Simulation summary

Experimentally, CrB2 (P6/mmm) has a volume of 7.82 Å³/atom (diffraction). According to HSE06, AlB2-type CrB2 in P6/mmm has a volume of 7.9 Å³/atom.
In experiments on TaSe2 (P63/mmc) at ambient pressure, the volume is 21.75 Å³/atom (diffraction). At the HSE06+D3(BJ) level, 3R-TaSe2 in R3m, No. 160 (at 6 GPa) shows a volume of 18.9 Å³/atom.
At the HSE06+D3(BJ) level, PdNO2F6 in Cmmm, No. 65 (at 1.5 GPa) (remark: without LO-TO splitting) shows a highest zone-center phonon frequency of 2519 cm-1.
According to r²SCAN+SOC, RhTeS2 in C2/m, No. 12 has a formation energy of -0.36 eV/atom.
According to PBEsol, MoVIr2 in P4/mmm, No. 123 (on the lattice of NbVIr2) has a resistivity times mean free path, ρλ (in the basal plane) of 5.244 10⁻¹⁶ Ω m² and a resistivity times mean free path, ρλ (along c) of 9.773 10⁻¹⁶ Ω m².
According to HSE06, SrAg2In in F-43m, No. 216 (remark: without LO-TO splitting) has a highest zone-center phonon frequency of 150 cm-1.
According to r²SCAN+SOC, Nb2Pt in I4/mcm (-1.6% biaxial strain in the (001) plane) has a volume of 17.3 Å³/atom.
At the PBEsol level, Y3Ga2InN6 in C2/m (remark: doubtful: the gap is so narrow that the bands may be inverted) shows a hole mass (harmonic mean over directions) of 0.577 m_e.
According to LDA, Nb2PtNi in I4/mmm, No. 139 has a density of states within about 0.2 eV of the Fermi level of 0.716 states/eV per atom and a mean Fermi velocity of 5.142 10⁵ m/s.
At the LDA level, RbGeP in R3m, No. 160 shows an elastic constant C13 of 19.68 GPa, an elastic constant C33 of 85.09 GPa, an elastic constant C44 of 26.17 GPa, a Poisson's ratio (Hill average) of 0.229, a longitudinal speed of sound in a polycrystal of 4.378 km/s and a transverse speed of sound in a polycrystal of 2.597 km/s.
At the HISS level, AlPtS2 in R-3m, No. 166 shows a density of states within about 0.2 eV of the Fermi level of 0.212 states/eV per atom and a mean Fermi velocity of 6.161 10⁵ m/s.
At the PBEsol level, AlB4N5 in R3m, No. 160 (at 20 GPa) shows a lowest optical phonon at the zone centre (negative if imaginary) of 166.1 cm⁻¹, a mean lattice thermal conductivity at 300 K of 278.9 W/(m K), a lattice thermal conductivity across the c axis at 300 K of 369.8 W/(m K) and a mean lattice thermal conductivity at 300 K with a single isotope of each element of 347.8 W/(m K).
At the r2SCAN level, CaHfNi2 in P4/mmm, No. 123 shows a resistivity from phonons at 300 K (in the basal plane) of 11.64 μΩ cm, a resistivity from phonons at 300 K (along c) of 20.72 μΩ cm, an electron-phonon coupling constant λ of 0.251 and an electrons' mean free path at 300 K of 9.441 nm.
At the WC level, AgCuGa2Te2S2 in C2, No. 5 (remark: doubtful: the gap is so narrow that the bands may be crossed or inverted) shows a computed band gap of 0.04 eV.
According to r²SCANh, GdSiO in C2/m, No. 12 (+2% uniaxial strain along [11-20]) has a largest spin moment on one atom of 6.939 μB, an energy relative to the unstrained cell of 3.723 meV/atom and a uniaxial stress, positive in tension of 3.341 GPa.
At the r2SCAN level, In3AlAsSb3 in R3m, No. 160 shows a formation energy of -0.27 eV/atom.
According to HSE06, Ta4Rh4Ga2BiSb in I-4, No. 82 has a density of 11.94 g/cm³, a mean distance to the nearest neighbour of 2.575 Å, a lattice constant a of 6.074 Å, a lattice constant c of 12.11 Å and a mean distance from the Ta site to its 10 nearest neighbours of 2.872 Å.
According to LDA, WB4 in P63/mmc has a density of states within about 0.2 eV of the Fermi level of 0.107 states/eV per atom.
At the r2SCAN level, Zr5TaIr2 in P-4m2, No. 115 (on the lattice of Ti5TaIr2) shows a phonon-limited resistivity at 300 K of 37.3 μΩ cm.
According to r2SCAN, In2Al2P3As in R3m, No. 160 (+1% uniaxial strain along [0001]) has a lattice constant a of 4.043 Å, a lattice constant c of 40.30 Å, a density of 3.943 g/cm³, a mean distance to the nearest neighbour of 2.451 Å, a shortest distance from In to its first shell of neighbours of 2.521 Å and a longest distance from In to its first shell of neighbours of 2.576 Å.
According to PBEsol, Cs3Au3P2 in R-3m, No. 166 (+2.25% uniaxial strain along [11-20]) has an energy relative to the unstrained cell of 0.738 meV/atom and a uniaxial stress, positive in tension of 0.337 GPa.
At the r²SCAN+rVV10 level, Au3Ag in P-6m2, No. 187 shows a computed band gap of 0.00 eV.
According to DD-RSH-CAM, GaAlN2 in Pmn21 has a computed band gap of 4.85 eV.
According to r²SCAN+D3(BJ)-ATM+SOC, LaPtIn3 in I4mm, No. 107 (+2% biaxial strain in the (001) plane) has a volume of 24.7 Å³/atom.